{"formula": "MoN", "sg": "P63/mmc", "case": "+2.4% uniaxial strain along [0001]", "xc": "r2SCAN", "a [Å]": 2.834, "cell parameter along the c axis [Å]": 11.67, "volumetric mass density [g/cm^3]": 8.995, "average nearest-neighbor distance ⟨dNN⟩ [Å]": 2.170, "smallest first-neighbour distance of nitrogen [Å]": 2.148, "distance from N to its farthest first-shell neighbor [Å]": 2.238, "measured": "unstrained MoN (hexagonal): density = 9.2 g/cm³ (298 K)"}
{"formula": "Na2O", "sg": "Fm-3m", "xc": "PBEsol", "a [Å]": 5.529, "volumetric mass density [g/cm^3]": 2.436, "average nearest-neighbor distance ⟨dNN⟩ [Å]": 2.394, "measured": "a = 5.55 Å (fluorite, X-ray diffraction), density = 2.39 g/cm³ (298 K)"}
{"formula": "Zr₂Ti₃N₅", "sg": "R3̄m, no. 166", "case": "uniaxially strained by -2% along [11̄00]", "xc": "PBE", "a [Å]": 3.070, "cell parameter along the c axis [Å]": 38.23, "volumetric mass density [g/cm^3]": 6.251, "average nearest-neighbor distance ⟨dNN⟩ [Å]": 2.155, "smallest first-neighbour distance of zirconium [Å]": 2.249, "distance from Zr to its farthest first-shell neighbor [Å]": 2.264}
{"formula": "potassium chlorostannate", "sg": "Fm3̄m, no. 225", "case": "at 1 GPa", "xc": "PBEsol", "a [Å]": 9.773, "volumetric mass density [g/cm^3]": 2.915, "average nearest-neighbor distance ⟨dNN⟩ [Å]": 2.659, "measured": "K2SnCl6 (K2PtCl6 type (J1_1), Fm-3m) at ambient pressure: a = 9.99 Å; K2SnCl6 (cubic I1_1, Fm-3m) at ambient pressure: density = 2.7 g/cm³"}
{"formula": "MoSi2-type TaNi₂", "xc": "PBE", "a [Å]": 3.174, "cell parameter along the c axis [Å]": 7.900, "volumetric mass density [g/cm^3]": 12.45, "average nearest-neighbor distance ⟨dNN⟩ [Å]": 2.600, "measured": "a = 3.16, c = 7.95 Å (Cr2Al type, X-ray powder diffraction)"}
{"formula": "Sc₃AlN₄", "sg": "P2₁/m, no. 11", "case": "-1.2% (001) biaxial strain", "xc": "r2SCAN", "a [Å]": 5.337, "unit-cell parameter b [Å]": 3.076, "cell parameter along the c axis [Å]": 10.36, "volumetric mass density [g/cm^3]": 4.315, "average nearest-neighbor distance ⟨dNN⟩ [Å]": 2.156, "smallest first-neighbour distance of aluminum [Å]": 2.084}
{"formula": "wurtzite magnesium monoxide", "xc": "PBE", "a [Å]": 3.312, "cell parameter along the c axis [Å]": 5.112, "volumetric mass density [g/cm^3]": 2.756, "average nearest-neighbor distance ⟨dNN⟩ [Å]": 1.990, "shortest distance between magnesium and a neighbouring atom [Å]": 1.990, "measured": "MgO (magnesia, Fm-3m): density = 3.58 g/cm³"}
{"formula": "ZrTi₂CrC₄", "sg": "C2/m, no. 12", "case": "+0.5% (001) biaxial strain", "xc": "PBEsol", "a [Å]": 10.21, "unit-cell parameter b [Å]": 3.103, "cell parameter along the c axis [Å]": 5.271, "volumetric mass density [g/cm^3]": 5.789, "average nearest-neighbor distance ⟨dNN⟩ [Å]": 2.137, "smallest first-neighbour distance of titanium [Å]": 2.113}
{"formula": "α-trimagnesium diantimonide", "case": "+0.5% (112̄0) biaxial strain", "xc": "r2SCAN", "a [Å]": 4.580, "cell parameter along the c axis [Å]": 7.280, "volumetric mass density [g/cm^3]": 3.991, "average nearest-neighbor distance ⟨dNN⟩ [Å]": 2.881, "smallest first-neighbour distance of antimony [Å]": 2.823, "distance from Sb to its farthest first-shell neighbor [Å]": 3.134, "measured": "unstrained Mg3Sb2 (P-3m1): density = 4.088 g/cm³ (298 K); unstrained Mg3Sb2 (trigonal A-type La2O3 structure, P-3m1): a = 4.573, c = 7.229 Å (298 K)"}
{"formula": "Pt₂RuIrSi₄", "sg": "Pm, no. 6", "case": "at 12 GPa", "xc": "PBE", "a [Å]": 5.460, "unit-cell parameter b [Å]": 3.316, "cell parameter along the c axis [Å]": 6.153, "volumetric mass density [g/cm^3]": 11.86, "average nearest-neighbor distance ⟨dNN⟩ [Å]": 2.398, "avg. NN distance at the Ir site (10 neighbors) [Å]": 2.635}
{"formula": "BaZrNi₁₀", "sg": "P6/mmm, no. 191", "case": "-2% (0001) biaxial strain", "xc": "PBE", "a [Å]": 4.806, "cell parameter along the c axis [Å]": 8.135, "volumetric mass density [g/cm^3]": 8.320, "average nearest-neighbor distance ⟨dNN⟩ [Å]": 2.484, "smallest first-neighbour distance of nickel [Å]": 2.402, "distance from Ni to its farthest first-shell neighbor [Å]": 2.775}
{"formula": "Ga₅PAs₂Sb₂", "sg": "Cm, no. 8", "xc": "PBE", "a [Å]": 21.61, "unit-cell parameter b [Å]": 4.165, "cell parameter along the c axis [Å]": 5.879, "volumetric mass density [g/cm^3]": 5.040, "average nearest-neighbor distance ⟨dNN⟩ [Å]": 2.496, "β (conventional cell) [deg]": 105.8}
{"formula": "Zr₂SeTe₃", "sg": "P3m1, no. 156", "case": "uniaxially strained by +2.4% along [11̄00]", "xc": "rVV10", "a [Å]": 3.976, "cell parameter along the c axis [Å]": 27.27, "volumetric mass density [g/cm^3]": 5.821, "average nearest-neighbor distance ⟨dNN⟩ [Å]": 2.884, "smallest first-neighbour distance of zirconium [Å]": 2.743, "distance from Zr to its farthest first-shell neighbor [Å]": 3.017}
{"formula": "cobaltous chromate", "sg": "Cmcm, no. 63", "case": "+1.6% (010) biaxial strain", "xc": "PBE", "a [Å]": 5.652, "unit-cell parameter b [Å]": 8.197, "cell parameter along the c axis [Å]": 6.238, "volumetric mass density [g/cm^3]": 4.020, "average nearest-neighbor distance ⟨dNN⟩ [Å]": 1.720, "smallest first-neighbour distance of chromium [Å]": 1.639, "measured": "CoCrO4 (Cmcm): a = 5.524, b = 8.308, c = 6.234 Å (diffraction, on the paper's own axes); unstrained CoCrO4 (phase not stated): density = 4 g/cm³ (298 K)"}
{"formula": "α-ZrSi", "sg": "Pnma", "case": "-3% biaxial strain in the (001) plane", "xc": "PBEsol", "a [Å]": 6.737, "unit-cell parameter b [Å]": 3.658, "cell parameter along the c axis [Å]": 5.363, "volumetric mass density [g/cm^3]": 5.995, "average nearest-neighbor distance ⟨dNN⟩ [Å]": 2.531, "smallest first-neighbour distance of silicon [Å]": 2.411, "measured": "ZrSi (Pnma): a = 6.968, b = 3.778, c = 5.291 Å (diffraction, on the paper's own axes); unstrained ZrSi (FeB type, Pnma): density = 5.66 g/cm³"}
{"formula": "Ce₂ZrO₆", "sg": "P3̄m1, no. 164", "xc": "PBEsol", "a [Å]": 3.758, "cell parameter along the c axis [Å]": 9.085, "volumetric mass density [g/cm^3]": 6.984, "average nearest-neighbor distance ⟨dNN⟩ [Å]": 2.241}
{"formula": "gamma-dicobalt silicate", "xc": "PBE", "a [Å]": 8.157, "volumetric mass density [g/cm^3]": 5.138, "average nearest-neighbor distance ⟨dNN⟩ [Å]": 1.788, "smallest first-neighbour distance of cobalt [Å]": 2.101, "distance from Co to its farthest first-shell neighbor [Å]": 2.101, "measured": "a = 8.138 Å (γ (spinel), 300 K, X-ray diffraction), density = 5.17 g/cm³ (spinel)"}
{"formula": "InGa₃N₃Sb", "sg": "P3m1, no. 156", "case": "-0.8% (0001) biaxial strain", "xc": "rVV10", "a [Å]": 3.220, "cell parameter along the c axis [Å]": 14.65, "volumetric mass density [g/cm^3]": 6.160, "average nearest-neighbor distance ⟨dNN⟩ [Å]": 2.108, "smallest first-neighbour distance of indium [Å]": 2.273, "distance from In to its farthest first-shell neighbor [Å]": 2.273}
{"formula": "Na₂LiAg₂F₅", "sg": "Imm2, no. 44", "case": "at 3 GPa", "xc": "PBE", "a [Å]": 3.149, "unit-cell parameter b [Å]": 4.751, "cell parameter along the c axis [Å]": 17.07, "volumetric mass density [g/cm^3]": 4.729, "average nearest-neighbor distance ⟨dNN⟩ [Å]": 2.242, "smallest first-neighbour distance of fluorine [Å]": 2.004}
{"formula": "FePtAuNi", "sg": "Pmmm, no. 47", "case": "at 2 GPa", "xc": "PBE", "a [Å]": 3.698, "unit-cell parameter b [Å]": 3.829, "cell parameter along the c axis [Å]": 3.973, "volumetric mass density [g/cm^3]": 14.95, "average nearest-neighbor distance ⟨dNN⟩ [Å]": 2.662, "smallest first-neighbour distance of nickel [Å]": 2.662}
{"formula": "TiTaAl6", "sg": "Cmmm", "case": "-3% biaxial strain in the (010) plane", "xc": "r2SCAN", "a [Å]": 5.244, "unit-cell parameter b [Å]": 8.650, "cell parameter along the c axis [Å]": 5.247, "volumetric mass density [g/cm^3]": 5.451, "average nearest-neighbor distance ⟨dNN⟩ [Å]": 2.617, "smallest first-neighbour distance of titanium [Å]": 2.622}
{"formula": "Rh₅B₄", "sg": "P6₃/mmc, no. 194", "case": "at 5 GPa", "xc": "r2SCAN", "a [Å]": 3.307, "cell parameter along the c axis [Å]": 20.13, "volumetric mass density [g/cm^3]": 9.715, "average nearest-neighbor distance ⟨dNN⟩ [Å]": 2.116, "smallest first-neighbour distance of rhodium [Å]": 2.064, "distance from Rh to its farthest first-shell neighbor [Å]": 2.274, "measured": "Rh5B4 (P63/mmc) at ambient pressure: a = 3.306, c = 20.394 Å (diffraction); Rh5B4 (hexagonal, P63/mmc) at ambient pressure: density = 9.6 g/cm³ (theoretical density from lattice)"}
{"formula": "LiAgSe", "sg": "P4/nmm, no. 129", "case": "-1% (001) biaxial strain", "xc": "PBEsol", "a [Å]": 3.943}
{"formula": "Cs2NaYCl6", "sg": "Fm-3m", "xc": "PBE", "a [Å]": 10.90, "volumetric mass density [g/cm^3]": 3.028, "average nearest-neighbor distance ⟨dNN⟩ [Å]": 2.900, "measured": "a = 10.732 Å (elpasolite (cubic K2NaAlF6 type), powder X-ray diffraction)"}